DFT results

chalcopyrite P2SnZn (I-42d) by a model fitted to full electron-phonon transport (PBEsol, on bands fitted to HSE06's, with spin-orbit coupling) => optimal orientation-averaged p-type S²σ from a model fitted to full e-ph matrix elements 32 μW/(cm K²)
BaNb2O6Ti2 (I4/mmm), temperature: 300 by HSE06 hybrid DFT (remark: without scattering by electrons; metallic, and in good metals electrons carry most of the heat; the lattice part leaves out scattering by electrons, so may be too high) => largest principal value of the lattice thermal conductivity tensor at 300 K (HSE06, phonon BTE) 7.18 W/m·K, κL,avg (300 K, isotopically pure, BTE, HSE06) 6.45 W/m·K, κ_lat (a axis, 300 K, HSE06 BTE) 7.18 W/m·K, HSE06-BTE κl ∥ b at 300 K 7.18 W/m·K, lattice thermal conductivity along the c axis at 300 K (BTE, HSE06) 4.84 W/m·K
Mo3NP2Zr3 (P-62m) by r2SCAN meta-GGA => bulk modulus K 209 GPa
Ag3InZn (P-1) by r²SCAN, from the optical spectrum => intraband plasma frequency 6.79 eV
CNb2S MAX phase by r²SCAN, from the optical spectrum => intraband plasma frequency 4.96 eV
lapieite (CuNiS3Sb) by r2SCAN meta-GGA => magnetic moment per atom 0.00 μB per atom
SrCu2O2 (I41/amd), (103) surface by r²SCAN+U => specific surface energy 0.93 J/m^2
ZrFeCo (Imma), (103) surface by r2SCAN meta-GGA => electron work function 3.87 eV
double perovskite Ba2InO6Ta by HSE06 hybrid DFT => volume per atom 14.2 A^3/atom
AgAlMg2S4 (Pmn2_1), element: S by BSE on r²SCAN => energy of the first S K-edge peak below the conduction band minimum (BSE) -0.8 eV, S K-edge XLD 0.12 Mb
double perovskite Ba2MoNiO6 by HSE06 hybrid DFT => Λ at κ_cum/κL = 0.5 (HSE06 phonon BTE, 300 K) 29.3 nm, 4ph share of the total scattering rate of heat-carrying phonons at 300 K (HSE06 phonon BTE) 7.5 %
In5Se8 (100) surface (F-43m) by r²SCAN+rVV10 => specific surface energy 0.21 J/m^2
BrCdHO (20-21) surface (P6_3mc) by r²SCAN+rVV10 => specific surface energy 0.44 J/m^2
La3MgO (111) surface (Pm-3m) by r²SCAN+rVV10 => electron work function 3.27 eV
FeSn4 (P4/mmm) by r2SCAN meta-GGA => highest magnetic moment on any atom 2.73 Bohr magnetons, magnetization 0.00 T, abs(P(EF)) 0.00 %, energy by which FM order is favored over the best competing order -121 meV per magnetic atom
Mg4ZnTe5 (R3m) by r²SCAN+rVV10 => density ρ 4.11 g/cm³, formation energy with respect to competing phases 13 meV/atom, E_coh 3.06 eV/atom
A15 IrMo3 (321) surface by r2SCAN meta-GGA => specific surface energy 3.00 J/m^2
Na2C2O4 (P21/c) by r²SCAN+rVV10 => density ρ 2.45 g/cm³, formation energy with respect to competing phases 23 meV/atom, E_coh 5.31 eV/atom
hexagonal TeZn (P6_3mc) by HSE06 hybrid DFT => calculated smallest direct gap 2.26 eV [observed: TeZn (P63mc): band gap = 2.3 eV (nanostructure, micro-photoluminescence of single nanowires at room temperature)]
AlO4Ta (C2/m) by r²SCAN0 (remark: without LO-TO splitting) => highest-frequency Γ mode without LO–TO splitting 984 1/cm
Ag2HgS4Si (310) surface (Pna2_1) by r2SCAN meta-GGA (remark: perhaps lowered by a distortion) => specific surface energy 0.22 J/m^2
Ni7Ti6 (I4/mmm), wavelength: 633, thickness: 10 by r²SCAN, for the best-conducting or the mean polarisation (remark: above a zero of ε1 at 1.70 eV that is too damped to count) => energy of the first plasmon for the polarisation of highest conductivity or averaged over polarisations 15.18 eV
B2Co9Ge4 (I-42m) by r2SCAN meta-GGA => density ρ 8.73 g/cm³, formation energy with respect to competing phases 25 meV/atom, E_coh 4.80 eV/atom, total DOS at the Fermi energy 0.40 per eV per atom
AlGaSe3 (Cc) by r2SCAN meta-GGA => elastic shear modulus 23 GPa, elastic modulus (E) 57 GPa